1. palmierite-type Ba3Nb2O8: r²SCAN volume per atom 17.4 Å³ per atom [experimental value: volume 17.29 Å³/atom (diffraction)]
2. ScPtAl (Pnma): GGA-PBEsol volume per atom 17.2 Å³ per atom
3. TlCuTe (Pnma): r2SCAN+rVV10 volume per atom 24.1 Å³ per atom
4. RbCdBr3 (Pm-3m): r2SCAN+rVV10 volume per atom 32.6 Å³ per atom
5. BeScNS (P6_3mc): r2SCAN+rVV10 volume per atom 13.3 Å³ per atom
6. hexagonal NiSe: GGA-PBE volume per atom 15.5 Å³ per atom [experimental value: volume 15.51 Å³/atom (diffraction)]
7. AcCoO3 (R-3c), treated as non-magnetic: r2SCAN+U volume per atom 11.6 Å³ per atom
8. KIr2Ge2 (I4/mmm): GGA-PBEsol volume per atom 19.1 Å³ per atom
9. Y3SiTe6 (P2/m): r2SCAN+rVV10 volume per atom 33.9 Å³ per atom
10. CaNi2SiAs (P4/nmm): r2SCAN+rVV10 volume per atom 15.4 Å³ per atom
11. B4SeS3 (R3m): r2SCAN+rVV10 volume per atom 14.3 Å³ per atom
12. IrSi3As3 (Cm): r²SCAN volume per atom 18.6 Å³ per atom
13. PaRu3B2 (P6/mmm): r²SCAN volume per atom 13.0 Å³ per atom
14. CaBiO2I (I4mm): r²SCAN volume per atom 21.5 Å³ per atom
15. Tl2PdBr6 (Fm-3m): r2SCAN+rVV10 volume per atom 29.1 Å³ per atom
16. CdCoTe2 (Pmc2_1): r2SCAN+rVV10 volume per atom 30.0 Å³ per atom